crystal & space group & system & method & V/N [Å^3/atom] & expt. \\
\hline
PbGe3Te4 & Pm-3m & - & vdW-DF2 & 34.3 & - \\
BaSrPt$_2$Ge$_6$ (barium strontium platinum germanide) & Amm2, No. 38 & - & PBEsol & 20.7 & - \\
CaMn2P2 & I4/mmm & - & MACE-MPA-0 (machine-learned potential) & 14.8 & - \\
Mn4Hg2S5Se & P3m1 & - & PET-OMat-S (machine-learned potential) & 24.5 & - \\
ScGa$_3$Al$_3$N$_7$ (scandium gallium aluminum nitride) & Cm, No. 8 & -1.5% [010] uniaxial strain & PBEsol & 11.3 & - \\
C$_{10}$H$_{18}$Br$_2$N$_4$S$_2$Sn & P$\bar{1}$, No. 2 & - & r2SCAN+D3(BJ) & 11.2 & volume = 11.75 Å³/atom (293 K, diffraction) \\
Cr-Pt-Zn compound CrPt$_{12}$Zn$_3$ & P4/mmm, No. 123 & - & PET-OMat-S (machine-learned potential) & 15.0 & - \\
V-Al compound V$_5$Al$_4$ & I4/mmm, No. 139 & - & r²SCAN & 14.1 & - \\
LaCsSTe & R3m, No. 160 & - & r²SCAN & 37.9 & - \\
C$_{20}$H$_{28}$F$_2$O$_4$ & P2$_1$/c, No. 14 & - & r2SCAN+D3(BJ) & 8.3 & - \\
Ga$_4$Ni$_4$Ru$_3$FeMn$_4$ & P$\bar{4}$3m, No. 215 & - & r²SCAN & 12.5 & - \\
calcium silicon nitride & I$\bar{4}$2d, No. 122 & - & r²SCAN & 12.0 & CaSiN2 (Pbca): volume = 12.11 Å³/atom (150 K, diffraction) \\
FeCo9Pt2 & P3m1 & +2% biaxial strain in the (11-20) plane & MACE-MPA-0 (machine-learned potential) & 12.4 & - \\
β-cristobalite SiO2 & I-42d & -1.2% biaxial strain in the (100) plane & BKS (force field) & 16.4 & unstrained SiO2 (P3221): volume = 12.57 Å³/atom (diffraction) \\
In$_2$Ga$_4$AlSb$_7$ (indium gallium aluminum antimonide) & R3m, No. 160 & - & PBEsol & 30.4 & - \\
strontium superoxide & P2/m, No. 10 & - & rev-vdW-DF2 & 14.8 & - \\
K2Pt4SeS5 & Cm & - & PBEsol & 23.1 & - \\
Cd$_3$STe$_2$ & Imm2, No. 44 & -2% (001) biaxial strain & r²SCAN & 31.3 & - \\
GaAl2P3 & P3m1 & - & MACE-MPA-0 (machine-learned potential) & 20.8 & - \\
ZrHf$_3$N$_4$ (zirconium hafnium nitride) & Cmmm, No. 65 & - & PBEsol & 11.4 & - \\
Co5Al & P-62m & at 8 GPa & LDA & 10.1 & - \\
BaCaMg4P4 & Cmmm & - & BEEF-vdW & 23.1 & - \\
IrAgCu2Al4 & P3m1 & +0.8% uniaxial strain along [0001] & r²SCAN & 15.0 & - \\
CdI2-type hafnium ditelluride & - & -0.8% [11$\bar{2}$0] uniaxial strain & rev-vdW-DF2 & 29.6 & - \\